DFT results

At the GGA-PBEsol level, tetragonal CdHg$_{2}$MgTe$_{4}$ (I$\bar{4}$) shows a formation energy from the elements of -0.37 eV atom⁻¹. According to r²SCAN, hexagonal SrAu$_{3}$Ag$_{2}$ (P6/mmm) has a formation energy from the elements of -0.39 eV atom⁻¹. At the vdW-DF-cx level, Cr3Si-type Nb$_{3}$Pt shows a formation energy from the elements of -0.41 eV atom⁻¹. At the HSE level, trigonal In$_{2}$B$_{2}$NSb$_{3}$ (P3m1) shows a formation energy from the elements of 0.30 eV atom⁻¹. According to DFT-LDA, orthorhombic TaGa (Cmcm) (remark: doubtful: it includes the strain energy of another functional's geometry) has a formation energy from the elements of -0.23 eV atom⁻¹. According to r²SCAN, monoclinic Zn$_{3}$BiClI$_{2}$ (Pm) has a formation energy from the elements of -0.57 eV atom⁻¹. At the HSE level, Sr2PtZn3 (R-3m) shows a formation energy from the elements of -0.37 eV atom⁻¹. At the SevenNet-0+D3(BJ) (machine-learned potential) level, monoclinic Te$_{3}$SeO$_{8}$ (Pm) (remark: doubtful: it relaxed to a cell whose proportions differ from the given one's by over 8%) shows a formation energy from the elements of -1.00 eV atom⁻¹. According to DFT-LDA, ZrAlSe (P4/nmm) has a formation energy from the elements of -0.94 eV atom⁻¹. According to r²SCAN, InGaAl₆N₈ (P3m1, trigonal) has a formation energy from the elements of -1.26 eV atom⁻¹. At the GGA-PBEsol level, trigonal GaB$_{2}$Sb$_{3}$ (P3m1) shows a formation energy from the elements of 0.35 eV atom⁻¹. At the r²SCAN level, hexagonal tantalum diphosphide (P6/mmm) shows a formation energy from the elements of 0.35 eV atom⁻¹. At the PET-MAD-S 1.6 (machine-learned potential) level, TaAu5 (P-62m) shows a formation energy from the elements of -0.04 eV atom⁻¹. According to AM05, tetragonal ScZrGa (I4mm) has a formation energy from the elements of -0.41 eV atom⁻¹. According to r²SCAN, Pb2MgSnSe4 (P2/m) has a formation energy from the elements of -0.77 eV atom⁻¹. According to BEEF-vdW, orthorhombic Mg$_{2}$Pd$_{2}$Sn (Immm) has a formation energy from the elements of -0.50 eV atom⁻¹. At the r²SCAN level, orthorhombic MgZr$_{2}$Ta (Cmmm) shows a formation energy from the elements of 0.07 eV atom⁻¹. At the HSE level, SrPtWO6 (P312) shows a formation energy from the elements of -1.86 eV atom⁻¹. According to revTPSS, rhombohedral LaAuCo$_{2}$ (R3m) (remark: doubtful: it includes the strain energy of another functional's geometry) has a formation energy from the elements of -0.08 eV atom⁻¹. At the PET-MAD-S 1.6 (machine-learned potential) level, cubic Ta$_{2}$TiIr (Fm$\bar{3}$m) shows a formation energy from the elements of -0.29 eV atom⁻¹. At the HSE level, monoclinic HgPb$_{3}$S$_{2}$Te$_{2}$ (Cm) shows a formation energy from the elements of -0.32 eV atom⁻¹. According to PET-OMAD-S (machine-learned potential), orthorhombic copper indium sulfide (Pmn2$_{1}$) has a formation energy from the elements of -0.45 eV atom⁻¹. As measured, CuInS2 (I-42d) has a formation enthalpy of -222 kJ/mol, or -0.574 eV per atom (give or take 0.034, from 902 to 1,110 K, by Knudsen-cell mass spectrometry). According to GGA-PBEsol, CsAu2Cl2I (P21/m) has a formation energy from the elements of -0.72 eV atom⁻¹. At the r²SCAN level, orthorhombic RuCu$_{2}$Al (Pmmm) shows a formation energy from the elements of -0.25 eV atom⁻¹. At the BLYP level, monoclinic RuGe$_{2}$ (C2/m) shows a formation energy from the elements of -0.08 eV atom⁻¹. According to DFT-LDA, rhombohedral HgMg$_{4}$STe$_{4}$ (R3m) (remark: doubtful: it includes the strain energy of another functional's geometry) has a formation energy from the elements of -0.78 eV atom⁻¹. According to GGA-PBEsol, AuMgCuZn (F-43m) has a formation energy from the elements of -0.23 eV atom⁻¹. At the PBEsol+D3 level, monoclinic KAgO$_{2}$ (C2/m) (remark: doubtful: it relaxed to a cell whose proportions differ from the given one's by over 8%) shows a formation energy from the elements of -0.79 eV atom⁻¹. According to GGA-PBEsol, TaNbCu₂Si₄ (P4mm, tetragonal) has a formation energy from the elements of -0.48 eV atom⁻¹. According to GGA-PBEsol, Al4Si (I4/m) has a formation energy from the elements of 0.05 eV atom⁻¹. According to optB88-vdW, rhombohedral CdGaSbTe (R3m) has a formation energy from the elements of -0.26 eV atom⁻¹. According to r2SCAN+SOC, tetragonal WPt$_{2}$Cu (P4/mmm) has a formation energy from the elements of -0.25 eV atom⁻¹.